First-principles data

MACE-MPA-0 (machine-learned potential) run on InGa4P3Bi2 in R3m (remark: without LO-TO splitting) finished: highest phonon wavenumber at q = 0 (without LO–TO splitting) = 349 cm-1
DFT-r2SCAN run on FeIr6Cu in P4/mmm (remark: doubtful; without LO-TO splitting) finished: highest phonon wavenumber at q = 0 (without LO–TO splitting) = 219 cm-1
Stillinger-Weber (force field) run on WMoS3Se, 2D sheet, +2% in-plane uniaxial strain perpendicular to the shortest lattice vector, other dimensions fixed (remark: without LO-TO splitting) finished: highest phonon wavenumber at q = 0 (without LO–TO splitting) = 489 cm-1
PET-OMAD-S (machine-learned potential) run on LiCd2InTe4 in I-42m (remark: without LO-TO splitting) finished: highest phonon wavenumber at q = 0 (without LO–TO splitting) = 323 cm-1
MACE-MPA-0 (machine-learned potential) run on ScTaPt4Ga2 in P-6m2 (remark: without LO-TO splitting) finished: highest phonon wavenumber at q = 0 (without LO–TO splitting) = 220 cm-1
EAM (force field) run on NiPd3 in Cmmm (remark: without LO-TO splitting) finished: highest phonon wavenumber at q = 0 (without LO–TO splitting) = 239 cm-1
MACE-MPA-0 (machine-learned potential) run on Ce2Ag2O2TeS in Imma (remark: without LO-TO splitting) finished: highest phonon wavenumber at q = 0 (without LO–TO splitting) = 418 cm-1
PET-OMat-S (machine-learned potential) run on Co2Au2In3Sn in Pmm2 (remark: without LO-TO splitting) finished: highest phonon wavenumber at q = 0 (without LO–TO splitting) = 226 cm-1
MACE-MPA-0 (machine-learned potential) run on Cu4PdSn in C2 (remark: without LO-TO splitting) finished: highest phonon wavenumber at q = 0 (without LO–TO splitting) = 217 cm-1
DFT (LDA) run on beta-indium(II) selenide in P6_3/mmc, -1% strain applied along the [0001] axis (remark: without LO-TO splitting) finished: highest phonon wavenumber at q = 0 (without LO–TO splitting) = 236 cm-1 [experiment: unstrained InSe (P63/mmc): highest zone-centre phonon 227 cm⁻¹ (micro-Raman at room temperature)]
PET-OMAD-S (machine-learned potential) run on MgCu2HfSe4 in I-4 (remark: without LO-TO splitting) finished: highest phonon wavenumber at q = 0 (without LO–TO splitting) = 271 cm-1
DFT-r2SCAN run on Sc3In2N5 in Immm (remark: without LO-TO splitting) finished: highest phonon wavenumber at q = 0 (without LO–TO splitting) = 614 cm-1
SevenNet-0 (machine-learned potential) run on Sc3PBi2 in P-3m1 (remark: without LO-TO splitting) finished: highest phonon wavenumber at q = 0 (without LO–TO splitting) = 290 cm-1
DFT-PBEsol run on Sr2Al2O5 in P4/mmm (remark: without LO-TO splitting) finished: highest phonon wavenumber at q = 0 (without LO–TO splitting) = 861 cm-1
DFT-PBEsol run on Lu3Si5N9O in Pbcm (remark: without LO-TO splitting) finished: highest phonon wavenumber at q = 0 (without LO–TO splitting) = 1171 cm-1
DFT-HSE06 run on Ta5WCo4 in P4/mmm (remark: without LO-TO splitting) finished: highest phonon wavenumber at q = 0 (without LO–TO splitting) = 233 cm-1